DFT results

formula & symmetry & system & method & remark & result & experimental value \\
\hline
NiO (nickel oxide) & P42/mmc & +2% uniaxial strain along [100] & DFT-PBEsol & without LO-TO splitting & maximum zone-center phonon frequency (no LO-TO splitting) 675 cm-1 & unstrained NiO (R-3m): highest zone-centre phonon = 398.6 cm⁻¹ (295 K, infrared reflectivity) \\
rock-salt HfC & Fm-3m & +2% biaxial strain in the (001) plane & RPBE & without LO-TO splitting & maximum zone-center phonon frequency (no LO-TO splitting) 449 cm-1 & - \\
CdO (cadmium oxide) & P4/nmm & - & rVV10 & - & avg. Fermi velocity vF 2.333 10⁵ m/s & - \\
SbBr3 & C2/m & -2.4% uniaxial strain along [100] & PBE+D3(BJ) & - & ΔE vs. the undeformed cell 1.355 meV/atom; uniaxial stress (+ tensile, − compressive) -0.505 GPa & - \\
KSrHfBiO6 & P42/mmc & - & SevenNet-0 (machine-learned potential) & - & compression modulus 123 GPa & - \\
GeSiCSn & R3m & - & PBE+rVV10L & - & D(E) averaged from about 0.2 eV below to about 0.2 eV above EF 0.343 states/eV per atom; avg. Fermi velocity vF 8.372 10⁵ m/s & - \\
CuGaW2O8 (copper gallium tungsten oxide) & P2 & - & MACE-MPA-0 (machine-learned potential) & - & compression modulus 144 GPa & - \\
BaNiOSe & Cmcm & -1% uniaxial strain along [100] & DFT-PBE & - & average volume per atom 20 Å3/atom & - \\
LiBiO3 (lithium bismuth oxide) & R-3c & +1% biaxial strain in the (0001) plane & MACE-MPA-0 (machine-learned potential) & - & average volume per atom 13 Å3/atom & - \\
GeBiGaS4 & R3m & - & rev-vdW-DF2 & - & ΔHf -0.4 eV atom⁻¹ & - \\
Co3Al2GeO8 & Imm2 & - & DFT-PBE & - & highest spin moment of any atom 2.431 μ_B & - \\
BaAl2HfO6 (barium aluminum hafnium oxide) & P4/mmm & - & DFT-PBEsol & - & ΔHf -3.0 eV atom⁻¹ & - \\
InAl2N3 (indium aluminum nitride) & P3m1 & - & PET-OMat-S (machine-learned potential) & - & average volume per atom 12 Å3/atom & - \\
Be2ZnCd3SSe5 & P3m1 & - & RPBE & - & calculated minimum direct band gap 0.814 eV & - \\
ordered HgSe0.5Te0.5 & P3m1 & - & AM05 & without LO-TO splitting & maximum zone-center phonon frequency (no LO-TO splitting) 162 cm-1 & - \\
CsGeFI2 & P4/mmm & - & DFT-PBEsol & - & calculated minimum direct band gap 0.511 eV & - \\
K2S3 (potassium sulfide) & Cmc21 & +3% biaxial strain in the (001) plane, other dimensions held & DFT-PBEsol & - & ε(0) 8 & - \\
ordered KTa0.5Nb0.5O3 & Pm & -2.25% biaxial strain in the (001) plane, other dimensions held & HSE06@PBE & - & calculated minimum direct band gap 4.426 eV & - \\
TaNbSe2S2I4 & - & sheet, +1.5% uniaxial strain in its plane, at right angles to a shortest lattice vector & DFT-PBEsol & - & EA 3.7 eV & - \\
intermetallic Ta3Cr8Al & P3m1 & - & DFT-PBE & - & net magnetization 0.0 μ_B/atom & - \\
InGaN2 & Pmn21 & +1% biaxial strain in the (001) plane & DFT-PBE & - & first-shell Ga bond distance (max.) 2.038 Å; (001) out-of-plane strain -0.626 % & - \\
intermetallic PtPdAu2 & P2/m & - & EAM (force field) & - & average volume per atom 16 Å3/atom & - \\
hexagonal Ni2In & P63/mmc & - & DFT-PBE & - & average volume per atom 14 Å3/atom & volume = 12.97 Å³/atom (diffraction) \\
HfGeO4 & C2/m & on the lattice of HfTiO4 & DFT-r2SCAN & - & min. optical phonon freq. at Γ (imag. as negative) 64.16 cm-1; mean high-frequency relative permittivity 3.604; directionally averaged long-wavelength refractive index 1.899 & - \\
Sr3HfSn2O9 (strontium hafnium tin oxide) & Cmmm & - & DFT-r2SCAN & - & volumetric mass density 6.708 g/cm^3; mean nearest-neighbour distance 2.199 Å; a 5.762 Å; lattice parameter b 17.29 Å; c 4.090 Å; mean distance between the tin site and the 6 closest atoms 2.037 Å & - \\
intermetallic RuPt & P-6m2 & at 2 GPa & DFT-r2SCAN & - & average volume per atom 14 Å3/atom & - \\
ordered Hg0.25Zn0.75Te & P3m1 & - & SevenNet-l3i5+D3(BJ) (machine-learned potential) & - & min. optical phonon freq. at Γ (imag. as negative) 19.69 cm-1 & - \\
Ge3SSeTe & P3m1 & - & PET-MAD-S 1.6 (machine-learned potential) & doubtful: it relaxed to a cell whose proportions differ from the given one's by over 8% & min. optical phonon freq. at Γ (imag. as negative) 52.22 cm-1 & - \\
MoN (molybdenum nitride) & P63/mmc & -1.6% biaxial strain in the (0001) plane & PET-OMAD-S (machine-learned potential) & - & average volume per atom 10 Å3/atom & unstrained MoN (P63mc): volume = 10.01 Å³/atom (diffraction) \\
YLuO3 (yttrium lutetium oxide) & P3m1 & +1.6% uniaxial strain along [0001] & AM05 & - & average volume per atom 13 Å3/atom & - \\
RhCo & Pm-3m & - & PET-OMat-S (machine-learned potential) & - & energy per atom referenced to the P-6m2 structure 126.2 meV/atom & - \\
LaScNb2O8 (lanthanum scandium niobium oxide) & I-4 & - & RPBE & doubtful: it includes the strain energy of another functional's geometry & ΔHf -2.9 eV atom⁻¹ & - \\